{"formula": "Ca2MgN2", "sg": "C2/m, monoclinic", "case": "+1% biaxial strain in the (001) plane", "xc": "HSE", "first-shell Ca bond distance (max.) [Å]": 3.046, "strain along the (001) plane normal [%]": -0.548}
{"formula": "CuAgCdSnSTe3", "sg": "P1, triclinic", "xc": "N12", "remark": "doubtful: the gap is so narrow that the bands may be crossed or inverted", "theoretical E_gap [eV]": 0.0}
{"formula": "M'-YTaO4", "sg": "P2/c", "xc": "CHGNet 0.3.0 (machine-learned potential)", "cell volume per atom [Å3/atom]": 13, "experimental value": "volume = 12.21 Å³/atom (diffraction)"}
{"formula": "Be4Si3CN8", "sg": "C2, monoclinic", "case": "-3.6% uniaxial strain along [001], other dimensions held", "xc": "HSE", "theoretical E_g (direct) [eV]": 5.049}
{"formula": "Y2ZrZn", "sg": "P4mm, tetragonal", "xc": "r²SCAN", "electronic density of states near the Fermi level (within about 0.2 eV) [states/eV per atom]": 1.340, "average Fermi velocity [10⁵ m/s]": 1.989, "unscreened plasma energy averaged over polarisation directions [eV]": 2.807, "intraband plasma energy for polarisation parallel to the basal plane [eV]": 3.016, "free-carrier plasma energy in the c direction [eV]": 2.333, "ρ_0λ averaged over transport directions [10⁻¹⁶ Ω m²]": 13.49}
{"formula": "AsNO", "sg": "Cc, monoclinic", "case": "on the lattice of PNO", "xc": "r²SCAN", "theoretical E_gap [eV]": 3.2}
{"formula": "Ca2Ag2SeTeF2", "sg": "P4mm", "xc": "PET-MAD-S 1.6 (machine-learned potential)", "E_form [eV atom⁻¹]": -2.1}
{"formula": "ZrNiZnAl", "sg": "P-3m1, trigonal", "xc": "GGA-PBEsol", "elastic constant C33 [GPa]": 221.9, "elastic constant C44 [GPa]": 66.70, "Poisson's ratio (Hill)": 0.283, "v_L (polycrystal) [km s⁻¹]": 5.797, "transverse acoustic velocity v_T in polycrystalline form [km s⁻¹]": 3.191, "Debye temperature from elastic wave velocities [K]": 426.5}
{"formula": "Sc2GaN3", "sg": "P-3m1, trigonal", "case": "-0.5% biaxial strain in the (0001) plane", "xc": "PBEsol on HSE06 bands + spin-orbit coupling", "300 K electron mobility averaged over x, y and z [cm2/V·s]": 390.7, "electron mobility (strain-plane average, 300 K) [cm2/V·s]": 399.5, "μ_e,⊥(300 K) along the strain-plane normal [cm2/V·s]": 373.2, "μ_h (300 K, directional average) [cm2/V·s]": 201.2, "mean in-plane hole mobility at 300 K (plane of strain) [cm2/V·s]": 87.65, "component of the hole mobility tensor normal to the strained plane at 300 K [cm2/V·s]": 428.4}
{"formula": "Al2Sn4O11", "sg": "P-1, triclinic", "xc": "SevenNet-0+D3(BJ) (machine-learned potential)", "B_0 [GPa]": 131}
{"formula": "Pb4HgSTe4", "sg": "R3m, rhombohedral", "xc": "HSE", "theoretical E_gap [eV]": 1.0}
{"formula": "NaYS2", "sg": "R-3m", "xc": "RPA@r2SCAN", "E_form [eV atom⁻¹]": -2.2}
{"formula": "NaAg3ZrSe4", "sg": "P-43m, cubic", "xc": "SCAN", "cell volume per atom [Å3/atom]": 27}
{"formula": "AgAlS2", "sg": "R-3m", "case": "-1% biaxial strain in the (0001) plane", "xc": "DD-RSH-CAM", "theoretical E_g (direct) [eV]": 3.122, "experimental value": "unstrained AgAlS2 (chalcopyrite, I-42d): band gap = 3.13 eV"}
{"formula": "InGaZnO4", "sg": "R3m, rhombohedral", "case": "+1.5% uniaxial strain along [1-100]", "xc": "DFT-LDA", "energy relative to the unstrained structure [meV atom⁻¹]": 1.253, "uniaxial stress (tension positive) [GPa]": 2.338}
{"formula": "Ca2AuN", "sg": "R3m, rhombohedral", "xc": "DD-PBE0", "theoretical E_gap [eV]": 1.1}
{"formula": "SnPbSe4O12", "sg": "P-1, triclinic", "xc": "SCAN+rVV10", "E_form [eV atom⁻¹]": -1.1}
{"formula": "Ag2HgSiTe4", "sg": "I-42m, tetragonal", "xc": "SevenNet-l3i5 (machine-learned potential)", "elastic constant C44 [GPa]": 16.33, "Poisson's ratio (Hill)": 0.348, "v_L (polycrystal) [km s⁻¹]": 2.926, "transverse acoustic velocity v_T in polycrystalline form [km s⁻¹]": 1.413, "Debye temperature from elastic wave velocities [K]": 147.9}
{"formula": "Nb3CuAu2Zn6", "sg": "Cmmm, orthorhombic", "case": "-1.2% uniaxial strain along [010]", "xc": "CHGNet 0.3.0 (machine-learned potential)", "remark": "without LO-TO splitting", "ω_max(Γ) [1/cm]": 185}
{"formula": "Y2InN", "sg": "P6_3/mmc, hexagonal", "xc": "GGA-PBEsol", "lowest optical-branch frequency at the BZ center (negative for an imaginary mode) [1/cm]": 51.15, "phonon contribution to the basal-plane electrical resistivity at 300 K [micro-ohm cm]": 28.24, "c-axis electron-phonon resistivity at 300 K [micro-ohm cm]": 172.4, "dimensionless electron–phonon coupling λ_el-ph": 0.586, "300 K electron mean free path [nm]": 4.231}
{"formula": "W2CuNi", "sg": "P4/mmm, tetragonal", "xc": "r²SCAN", "phonon contribution to the basal-plane electrical resistivity at 300 K [micro-ohm cm]": 18.16, "c-axis electron-phonon resistivity at 300 K [micro-ohm cm]": 28.47, "dimensionless electron–phonon coupling λ_el-ph": 0.672, "300 K electron mean free path [nm]": 5.067}
{"formula": "Zn6SSe4Te", "sg": "P3m1, trigonal", "xc": "vdW-DF-C09", "E_form [eV atom⁻¹]": -0.6}
{"formula": "Cs5AgI4", "sg": "I4/mmm, tetragonal", "xc": "r2SCAN-L", "average electron effective mass [m₀]": 0.54}
{"formula": "CaAg5", "sg": "F-43m, cubic", "xc": "HISS+SOC", "electronic density of states near the Fermi level (within about 0.2 eV) [states/eV per atom]": 0.345}
{"formula": "CsBaBr3", "sg": "Pnma, orthorhombic", "xc": "HSE", "theoretical E_gap [eV]": 5.5}
{"formula": "MgNi3B", "sg": "Pm-3m", "xc": "GGA-PBEsol", "intrinsic resistivity at 300 K [micro-ohm cm]": 53}
{"formula": "MgPt2Al", "sg": "P4/mmm, tetragonal", "case": "on the lattice of MgAu2Al", "xc": "GGA-PBEsol", "electronic density of states near the Fermi level (within about 0.2 eV) [states/eV per atom]": 0.462, "average Fermi velocity [10⁵ m/s]": 6.928}
{"formula": "Ni3Cu2Pt", "sg": "C2/m", "xc": "SevenNet-0 (machine-learned potential)", "transverse acoustic velocity v_T in polycrystalline form [km s⁻¹]": 2.039, "Debye temperature from elastic wave velocities [K]": 299.6}
{"formula": "Ru4Al3Si", "sg": "Pmmm", "xc": "HISS+SOC", "remark": "doubtful: the k-mesh, or the interpolation on it, may be too coarse", "electronic density of states near the Fermi level (within about 0.2 eV) [states/eV per atom]": 0.397}
{"formula": "Cu2HfAs2", "sg": "P-3m1, trigonal", "xc": "HSE", "B_0 [GPa]": 113}
{"formula": "Mg2V3O8", "sg": "P63mc", "xc": "r²SCAN", "magnetization M [μB/atom]": 0.2}
{"formula": "BaCa3Ge8", "sg": "R32, rhombohedral", "case": "-3% uniaxial strain along [0001]", "xc": "PET-MAD-S 1.6 (machine-learned potential)", "cell volume per atom [Å3/atom]": 24}